Formula	Symmetry	Case	Method	Remark	Theoretical bandgap [eV]	expt.
In3S6Sb	P21/m	(010) surface plane, 7.7-Å-thick slab	rMS-RPBEl	-	2.2	-
potassium bismuth disulfide (KBiS2)	P-3m1	(10-10) surface plane, 7.0-Å-thick slab	HSE06 hybrid DFT	-	2.5	bulk KBiS2 (R-3m): band gap 1.55 eV (powder, diffuse reflectance)
Ir4AlIn2Sn3	P2/m	-	r2SCAN+rVV10	-	0.0	-
Cs2K4IBr5	Cmmm	-	AM05	-	3.9	-
MoRu3Ni2	Amm2	(010) surface, 4.0 Å film	DFT (PBEsol)	-	0.0	-
CsPo	P63/mmc	-	PBEsol+D3	-	0.0	-
Ni2Pt3Ru	Amm2	-	HSE06 hybrid DFT	-	0.0	-
InGaNAs	Pmc21	-	HISS+SOC	-	0.8	-
KLiO6Ta2	R3	-	r2SCAN50	-	7.6	-
InPtU	P-62m	(10-10) surface plane, 12.6-Å-thick slab	DFT (PBEsol)	-	0.0	-
AuZr8	I4/mmm	(001) surface plane, 8.4-Å-thick slab	r2SCAN meta-GGA	-	0.0	-
CaMgAuIn	-	(110) film, about 12 Å thick (on the ordered crystal's own axes)	r2SCAN meta-GGA	-	0.0	-
Pt2Sn3	R-3c	-	HSE06 hybrid DFT	-	0.0	-
Hf5S5Se3Te2	Cm	ultrathin sheet, layer count 1	DFT-LDA	-	0.2	-
As4HfTiW2	Cm	-	MGGAC	-	0.0	-
MoSi2V2	P4/mbm	-	HSE06 hybrid DFT	-	0.0	-
Al6Cu2Ru	P-3m1	(0001) surface plane, 10.2-Å-thick slab	HSE06 hybrid DFT	-	0.0	-
AlCo3Ga2	P4/mmm	(110) surface plane, 6.0-Å-thick slab	HSE06 hybrid DFT	-	0.0	-
VNbO4	I41/a	(001) surface, 10.1 Å film	HISS	-	3.3	-
CrMo3Nb4	P4/mmm	(110) surface plane, 4.5-Å-thick slab	HSE06 hybrid DFT	-	0.0	-
CrIr	P-6m2	(11-20) surface plane, 9.3-Å-thick slab	HSE06 hybrid DFT	-	0.0	-
C3MoNbW	Pm	-	DFT (PBEsol)	doubtful: it relaxed to a cell whose proportions differ from the given one's by over 8%	0.0	-
GeLaRh	-	(11-20)-cut slab, thickness t ≈ 8 Å (ordered-cell indices), Sn substitution at the outermost Ge sites	HSE06 hybrid DFT	-	0.0	-
HgKSe	C2/m	-	rSCAN	-	0.9	-
YWN3	C2/m	(010) surface, 5.3 Å film	HSE06 hybrid DFT	-	1.5	-
ScRuPtSn	I-4m2	(100) surface, 4.3 Å film	optB88-vdW	-	0.0	-
GaSe2Y	R-3m	-	DFT (PBEsol)	doubtful: the gap is so narrow that the bands may be crossed or inverted	0.0	-
HgRb	P-1	-	r2SCAN+SOC	-	0.0	HgRb (phase not stated): band gap 0 eV (a metal, no gap)
Br5InNa4	-	(100)-cut slab, approximately 14 Å thick, {310} in cubic notation, with silver replacing the outermost sodium	HISS	-	2.3	-
As3Ga6In2PSb4	Fmm2	-	DFT (PBEsol)	-	0.0	-
AgHf6Sb2	-	(10-10)-cut slab, thickness t ≈ 13 Å (ordered-cell indices), Zr substitution at the outermost Hf sites	HSE06 hybrid DFT	-	0.0	-
Ca3Pd2Au	P4/mmm	(110) surface, 7.4 Å film	HSE12	-	0.0	-